First-principles data

[r2SCAN+rVV10] Na2USe3 in C2/m (remark: the magnetic order is undecided): maximum on-site magnetic moment = 2.04 μB, saturation magnetic polarisation J_s = 0.00 T, energy gain of the FM state over the most stable alternative spin configuration = -1 meV per magnetic atom
[r2SCAN] Dy2Co5B4 in Fmmm (remark: 4f moments left out): maximum on-site magnetic moment = 0.49 μB, saturation magnetic polarisation J_s = 0.04 T, abs(P(E_F)) = 38 %, energy gain of the FM state over the most stable alternative spin configuration = 16 meV per magnetic atom
[r2SCAN+U] colquiriite-type LiCaCrF6 (remark: the magnetic order is undecided): maximum on-site magnetic moment = 2.41 μB, saturation magnetic polarisation J_s = 0.32 T, energy gain of the FM state over the most stable alternative spin configuration = 0.0 meV per magnetic atom
[r2SCAN] CoAs2O6 in P-31m: maximum on-site magnetic moment = 2.63 μB, saturation magnetic polarisation J_s = 0.00 T, energy gain of the FM state over the most stable alternative spin configuration = -12 meV per magnetic atom; vs lab value: ordered moment = 2.66 μB (for Co, low-temperature neutron powder diffraction)
[r2SCAN+rVV10] Dy3TlS in Pnma (remark: 4f moments left out; the magnetic order is undecided): maximum on-site magnetic moment = 0.08 μB, saturation magnetic polarisation J_s = 0.07 T, abs(P(E_F)) = 11 %
[r2SCAN] NiAs2O6 in P-31m: maximum on-site magnetic moment = 1.71 μB, saturation magnetic polarisation J_s = 0.00 T, energy gain of the FM state over the most stable alternative spin configuration = -11 meV per magnetic atom; vs lab value: ordered moment = 2.11 μB (for Ni)
[r2SCAN+U] Li4Ni3Ti5O16 in P2/m: maximum on-site magnetic moment = 1.67 μB, saturation magnetic polarisation J_s = 0.00 T, energy gain of the FM state over the most stable alternative spin configuration = -1 meV per magnetic atom
[r2SCAN+rVV10] Fe4Ir in R-3m: maximum on-site magnetic moment = 2.95 μB, saturation magnetic polarisation J_s = 2.28 T, abs(P(E_F)) = 19 %, energy gain of the FM state over the most stable alternative spin configuration = 119 meV per magnetic atom